Within a calculation of effective masses (r2SCAN on HSE06's structure, without spin-orbit coupling), monoclinic SnGa₂ZnP₄ in No. 6 is found to have a hole effective mass in the lightest direction of 0.16 mₑ, a maximum eigenvalue of the hole effective-mass tensor of 42.15 mₑ, a VB1–VB2 splitting at the VBM of 0.19 eV, a minimum energy separation to the next conduction band for states near the CBM of 0.46 eV, a smallest energy separation to the next band among states near the valence band maximum of 0.16 eV and a r2SCAN mean effective mass m* of the heavier carrier type of 0.37 mₑ. trigonal K₃V₃O₁₄As₂ in No. 157 was studied in r2SCAN, where its E_form equals -2.16 eV/atom. hexagonal PbNaF₃ in No. 173 was studied in r2SCAN (remark: without LO-TO splitting), where its ω_max(Γ) equals 380 1/cm. orthorhombic Sn₄CdK₂ in No. 44 was studied in r2SCAN+rVV10, where its volume per atom equals 39.3 Å3/atom. Within r2SCAN+rVV10, orthorhombic diantimony trisulfide (no spin) is found to have a volume per atom of 24.7 Å3/atom. As measured, Sb2S3 (Pnma) has a volume of 24.37 Å³/atom (diffraction). Within HSE06, orthorhombic diiron triselenide (Fe₂Se₃) in No. 44 is found to have a computed smallest valence-to-conduction band separation at the same k-point of 1.84 eV. Within r2SCAN+rVV10, trigonal yttrium oxide carbodiimide (Y₂O₂(CN₂)) in No. 164 is found to have an E_form of -2.44 eV/atom. chalcopyrite ZnSiAs2 in I-42d was studied in r2SCAN+D4, where its magnetization M equals 0.00 μB per atom. Within LDA against the same mixture, tetragonal ReV₂LiO₉ in No. 85 (compare: mixture) is found to have a formation energy with respect to competing phases (LDA) of 39 meV/atom. orthorhombic Bi₂InLa in No. 63 was studied in PBEsol, where its bulk resistivity at room temperature equals 31.6 μΩ·cm. Within r2SCAN+D4, orthorhombic ThGeTe₄ in No. 36 is found to have a computed band gap of 0.97 eV. KBaGeP2 in Fmmm (gap: HSE06, wavelength: 589, thickness: 50) was studied in r2SCAN with independent particles and HSE06's gap, where its IPA optical dielectric constant equals 8.63. Within DD-r2SCANH with spin-orbit coupling, trigonal Ga₂MgGe₂O₈ in No. 147 is found to have a DD-r²SCANH direct–fundamental gap difference Eg,dir − Eg of 0.17 eV. orthorhombic ZnBr₃Cl in No. 51 was studied in r2SCAN+rVV10, where its lowest optical phonon frequency at Γ equals -19 1/cm and its max. Gamma-point phonon frequency (incl. LO/TO splitting) equals 281 1/cm. orthorhombic LaN₃ in No. 69 was studied in PBE, where its volume per atom equals 18.6 Å3/atom. rhombohedral Al₆GaAg in No. 166 was studied in PBEsol, where its phonon-limited resistivity along the most conductive direction at 300 K equals 5.85 μΩ·cm, its resistivity anisotropy ρ_max/ρ_min equals 1.36 and its ρ(300 K) for 8 nm × 8 nm wire equals 11.9 μΩ·cm.